Simulation summary

With GGA-PBEsol, we obtain for Mn2Pt3Fe2 (C2/m, No. 12) (remark: not the ground state) a volume of 13.6 Å³ per atom.
With DFT-LDA, we obtain for SnPb3Se4 (I4/mmm, No. 139) a volume of 27.0 Å³ per atom.
With vdW-DF2, we obtain for ZrNAt (Pmmn, No. 59) a volume of 27.8 Å³ per atom.
With r2SCAN+rVV10, we obtain for PtPdMnO6 (P-31m, No. 162) (remark: not the ground state) a volume of 11.1 Å³ per atom.
With GGA-PBEsol, we obtain for Pb3RhBa (I4mm, No. 107) a volume of 28.4 Å³ per atom.
With r2SCAN+D3(BJ), we obtain for Ga3In3AsP5 (Pm, No. 6) a volume of 24.2 Å³ per atom.
Calculations on Zr2PdCu3Al2 (P3m1) with GGA-PBEsol yield a volume of 15.5 Å³ per atom.
Calculations on AlB4NP4 (R3m) (at 5 GPa) with DFT-LDA yield a volume of 11.0 Å³ per atom.
With MACE-MPA-0 (machine-learned potential), we obtain for MoV3C4 (P4/mmm, No. 123) a volume of 9.4 Å³ per atom.
With PET-OMat-S (machine-learned potential), we obtain for chalcopyrite AgAlSe2 (I-42d) (-0.8% uniaxial strain along [110]) a volume of 25.2 Å³ per atom. Measurements on unstrained AgAlSe2 (I-42d) find a volume of 23.83 Å³/atom (diffraction).
With r2SCAN+D3(BJ), we obtain for C14H14N4S6 (P-1, No. 2) a volume of 11.4 Å³ per atom.
With PET-OMat-S (machine-learned potential), we obtain for Rh3Co2 (Cmmm) a volume of 13.0 Å³ per atom.